K2Ag2GeS4 in Fddd, No. 70 was studied in HSE06, where its theoretical least direct gap equals 2.80 eV.

NaSbSe2 in C2/c, No. 15 was studied in r2SCAN+rVV10, where its theoretical least direct gap equals 0.64 eV. Experiment gives NaSbSe2 (Fm-3m) a band gap of 1.3 eV (298 K, approximate).

Within HSE06, BaAl2O4 in Ama2, No. 40 is found to have a theoretical least direct gap of 5.71 eV. When BaAl2O4 (P63) is measured, the optical gap is 6.5 eV (roughly, at 10 K, by ultraviolet excitation spectroscopy, on a powder).

NbTeCl3 in P-1, No. 2 was studied in HSE06, where its theoretical least direct gap equals 2.07 eV.